DFT results

Formula	Functional	ΔEf [eV atom⁻¹]	expt.
tetragonal BaMoO₄	PBE+D3	-2.60	formation enthalpy = -1550 kJ/mol (scheelite, tetragonal, powder, 298.15 K, solution calorimetry)